DFT results

AlGaNP (R3m) by DFT (PBE) -> lattice constant a 3.549 Å, c 17.54 Å, theoretical density 3.689 g/cm³, average nearest-neighbor distance 2.050 Å, distance from gallium to the closest atom in its first coordination shell 2.134 Å, longest Ga bond length in the first coordination shell 2.355 Å
ordered Sn0.2Si0.3Ge0.5 (I-4m2) by MACE-MPA-0 (machine-learned potential) -> E_f 0.07 eV atom⁻¹
GeCrTe3 (R-3), biaxial ε_∥ = +1%, (0001) plane by PBE+D3(BJ) -> largest atomic spin magnetic moment 2.806 Bohr magnetons, E(ε) − E(0) 1.453 meV per atom, average of the two in-plane principal stresses (tension taken as positive) 0.964 GPa [expt.: unstrained GeCrTe3 (layered van der Waals crystal, ferromagnetic, R-3): ordered moment = 3 μB (single crystal, for Cr, 10 K, magnetization)]
Hf3Zr3N4O6 (Cm), +1% uniaxial strain along [010] by DFT (PBE) (remark: doubtful) -> electron effective mass 0.94 m₀
AlGaIn2Se6 (P-6m2) by PBE+D4 -> mean atomic volume 24.5 Å³/atom
MgGeZn4O6 (P3m1) by DFT (PBEsol) -> orientationally averaged effective hole mass (harmonic average) 3.017 m₀
Cr2CoO5 (P21) by r2SCAN meta-GGA -> largest atomic spin magnetic moment 2.850 Bohr magnetons
potassium hexachlorotantalate(IV) (Fm-3m), uniaxially strained by +3% along [110] by PET-MAD-S 1.6 (machine-learned potential) -> E(ε) − E(0) 1.499 meV per atom, tension-positive uniaxial stress 0.540 GPa
Sn2GeSiO8 (Pm), biaxial ε_∥ = +1%, (001) plane by rigid-ion Morse (force field) -> E(ε) − E(0) 2.340 meV per atom, average of the two in-plane principal stresses (tension taken as positive) 3.599 GPa
Co2Mo (Fd-3m), +1.5% uniaxial deformation along [001], cell otherwise fixed by DFT-LDA -> total magnetic moment per atom 0.00 Bohr magnetons per atom
TiTlCsBr6 (P3m1) by DFT (PBEsol) -> one-third of the trace of the high-frequency dielectric tensor 4.863, zero-frequency electronic refractive index (directional average) 2.205
Sn2SrAs2 (R-3m) by r2SCAN meta-GGA (remark: without LO-TO splitting) -> maximum zone-center phonon frequency (no LO-TO splitting) 194 1/cm